Computed values

AlVNb₆ in Pm3̄ by HSE06 hybrid DFT => computed band gap 0.0 eV
SrMgTe2 in R-3m by BLYP => computed direct band gap 2.106 eV
Al₆InN₇ in R3m by PET-OMat-S+D3(BJ) (machine-learned potential) (remark: without LO-TO splitting) => highest-frequency Γ mode without LO–TO splitting 861 cm⁻¹
Cd₂Pb₂S₃Se in R3̄m, strained +1.2% in shear between [11̄00] and [0001] by HSE06 hybrid DFT (remark: without LO-TO splitting) => highest-frequency Γ mode without LO–TO splitting 251 cm⁻¹
wurtzite-stannite Cu₂CdSiS₄ by HLE17 => computed direct band gap 1.994 eV; vs experimental value: optical gap 2.52 eV (at an unstated temperature, by diffuse reflectance spectroscopy)
Cd₄Mg₂Se₃STe₂ in P1 by DFT (PBEsol) => density ρ 4.905 g cm⁻³, average nearest-neighbor distance 2.579 Å, lattice parameter along the a axis 7.509 Å, lattice parameter b 7.509 Å, unit-cell edge length c 7.510 Å, average distance d_avg from S to the 4 nearest atoms 2.525 Å
Zn₂KBO₃Cl₂ in R32 by HSE06 hybrid DFT => lattice parameter along the a axis 4.957 Å, unit-cell edge length c 26.85 Å, density ρ 2.612 g cm⁻³, average nearest-neighbor distance 1.905 Å, average distance d_avg from Zn to the 3 nearest atoms 1.955 Å; vs experimental value: a = 4.962, c = 26.386 Å (293 K, X-ray diffraction)
NbW₂ in Cmcm, under biaxial strain of +2.4% in the (100) plane, other dimensions fixed by DFT (PBEsol) => lowest zone-centre optic mode frequency (negative when imaginary) 117.0 cm⁻¹
AlGaPAs in R3m, [0001] axis strained uniaxially by -3% by DFT (PBEsol) (remark: without LO-TO splitting) => highest-frequency Γ mode without LO–TO splitting 444 cm⁻¹
Zn₂CdMgTe₄ in I4̄2m by PET-OMAD-S (machine-learned potential) => volume per atom 31 A^3/atom
ScGaInP₃ in P6₃mc by HSE06 hybrid DFT => computed band gap 1.6 eV
W2Mo in P4/mmm by mBEEF => density of states within about 0.2 eV of the Fermi energy 0.473 states/eV per atom
GaAgTe₂ in C2 by PBE0 => computed band gap 1.1 eV; vs experimental value: GaAgTe2 (I-42d): band gap 1.36 eV
PtRu in P4/mmm by mBEEF => density of states within about 0.2 eV of the Fermi energy 1.257 states/eV per atom, average Fermi velocity 5.271 10⁵ m/s
GaIn₃Sc₂N₆ in C2/m by DFT (PBEsol) => incompressibility 194 GPa
K2GeSeTe in P21/m by BEEF-vdW => E_f -0.8 eV per atom